Compound, Space group, Case, Method, ΔHf [eV/atom], observed
NaYO2, R-3m, -, DFT-r2SCAN, -3.06, -
ScInTe₃, C2/m, -, r²SCANh, -0.94, -
RbPO₂F₂, Pnma, -, DFT-r2SCAN, -2.71, -
SmMnSi, P4/nmm, -, DFT-r2SCAN, -0.65, -
MgSn₂O₃, Pnma, -, DFT-HSE06, -1.68, -
TlTb₄Te₃, P2/c, -, r²SCAN+rVV10, -1.36, -
ThFeAl, Imma, -, DFT-r2SCAN, -0.20, -
P, C2/m, -, r²SCAN+rVV10, 0.17, "P (red): formation enthalpy = -18.4 kJ/mol, or -0.191 eV/atom (298 K, relative to white phosphorus)"
PtSnSi, R3̄m, -, DFT-PBEsol, -0.47, -
orthorhombic Cu2GeSe3, Imm2, -, DFT-r2SCAN, -0.29, "formation enthalpy = -173.9 kJ/mol (298 K, EMF)"
Fe₅Si₂B, I4/mcm, -, DFT-r2SCAN, -0.22, -
Ga₂SiS, I4̄2d, -, DFT-r2SCAN, -0.34, -
Li3AgF6, R3, -, DFT-r2SCAN, -2.36, -
BaAlF5, P212121, -, DFT-r2SCAN, -4.07, -
L12 Ni₃In, -, -, DFT-r2SCAN, -0.04, Ni3In (P63/mmc): formation enthalpy = -47.1 kJ/mol (at 298 K)
alpha-SnS, Pnma, -, r²SCAN+rVV10, -0.53, formation enthalpy = -101.8 kJ/mol (298 K)
Hf₃CuSi₃, C2/m, -, DFT-r2SCAN, -0.77, -
SrP2, Pna21, -, DFT-r2SCAN, -0.86, -
AlSiSe, R3̄m, -, DFT-r2SCAN, -0.59, -
Sc₃RuC₄, Immm, -, DFT-r2SCAN, -0.59, -
Mn₃Fe, Pmmm, -, DFT-r2SCAN, 0.04, -
CaMgSi, Pnma, -, r²SCAN+rVV10, -0.51, -
Bi3AsTe3, P21/m, -, r²SCAN+rVV10, -0.13, -
Zr(SeO₃)₂, P2₁/c, -, DFT-r2SCAN, -1.77, "Zr(SeO3)2 (phase not stated): formation enthalpy = -1609.5 kJ/mol (298.15 K, HF solution calorimetry)"
B1 ScP, -, -, DFT-r2SCAN, -1.69, "formation enthalpy = -343 kJ/mol (298 K, Knudsen effusion at 1767-2209 K)"
MgSc₂S₄, Fd3̄m, -, r²SCAN+rVV10, -2.07, -
Zr₂Cu₂Be₁₅, R3̄m, -, DFT-r2SCAN, -0.25, -
SrMgH₄, Cmc2₁, -, DFT-r2SCAN, -0.49, -
Hf₂Zr, P6/mmm, nonmagnetic calculation, DFT-r2SCAN, 0.07, -
rhombohedral Sb₂Se₃, -, -, r²SCAN+rVV10, -0.27, "Sb2Se3 (Pnma): formation enthalpy = -128 kJ/mol (at 298.15 K, by direct synthesis calorimetry)"
TmN, Fm-3m, -, DFT-r2SCAN, -2.13, formation enthalpy = -334 kJ/mol (rock salt)
Zn2SeS, P-4m2, -, DFT-HSE06, -0.91, -